LuNbN2F2 (P-4m2) | PET-MAD-S 1.6 (machine-learned potential) | volume per atom: 11.9 Å³/atom
TaVS5 (I4mm), at 2 GPa | LDA | volume per atom: 28.9 Å³/atom
ZnTe (zinc telluride) (P6422), (0001) in-plane biaxial strain of +0.75% | r2SCAN | volume per atom: 25.9 Å³/atom; vs experiment: unstrained ZnTe (F-43m): volume = 28.08 Å³/atom (diffraction)
ZrHfO4 (I41/a) | PET-MAD-S 1.6+D3(BJ) (machine-learned potential) | volume per atom: 11.1 Å³/atom
TaMoC2 (P4/mmm) | SevenNet-0 (machine-learned potential) | volume per atom: 10.9 Å³/atom
RuNiSi4 (P4/mmm) | r2SCAN | volume per atom: 13.9 Å³/atom
Sr2PbMgNb2O9 (P-3m1), at 20 GPa | PET-OMat-S (machine-learned potential) | volume per atom: 12.0 Å³/atom
LaRhO3 (lanthanum rhodate) (R-3c) | PBE | volume per atom: 12.6 Å³/atom; vs experiment: LaRhO3 (Pnma): volume = 12.43 Å³/atom (294 K, diffraction)
ZrSnS4 (Pc) | SevenNet-l3i5 (machine-learned potential) | volume per atom: 21.2 Å³/atom
SnZr2CGe2 (P3m1) | r2SCAN+rVV10 | volume per atom: 21.7 Å³/atom
Al2PAs (P-4m2) | PET-OMat-S (machine-learned potential) | volume per atom: 22.2 Å³/atom
TaWS2Se2 (P3m1) | r2SCAN+D3(BJ) | volume per atom: 20.0 Å³/atom
TaNbC2 (P-6m2), (11-20) in-plane biaxial strain of +1.2% | PET-OMat-S (machine-learned potential) | volume per atom: 11.9 Å³/atom
ZrNbCN (P4/mmm) | vdW-DF-cx | volume per atom: 11.6 Å³/atom
Co2PtNi (Cmmm) | PET-OMat-S (machine-learned potential) | volume per atom: 12.3 Å³/atom
Ag5NCl2 (R-3m) | PBE | volume per atom: 20.4 Å³/atom
Hf2ZrTaSi4 (Pmmm), at 12 GPa | r2SCAN | volume per atom: 15.8 Å³/atom
Tl3GeF7 (P4/mbm), (001) in-plane biaxial strain of -0.8% | r2SCAN | volume per atom: 16.9 Å³/atom
Nb2O5 (Pmmn), -1% uniaxial strain along [001] | PBEsol | volume per atom: 13.8 Å³/atom; vs experiment: unstrained Nb2O5 (C2/c): volume = 11.91 Å³/atom (diffraction)
SnGe (F-43m) | PET-OMAD-S (machine-learned potential) | volume per atom: 28.5 Å³/atom
Ga2B2N3P (Cm) | PET-MAD-S 1.6 (machine-learned potential) | volume per atom: 10.2 Å³/atom
In2PAs (R3m) | PBE | volume per atom: 28.0 Å³/atom
Pt2NCl (P42) | PBE | volume per atom: 21.0 Å³/atom
Mg7Ni8Al3 (C2/m) | PBE | volume per atom: 14.5 Å³/atom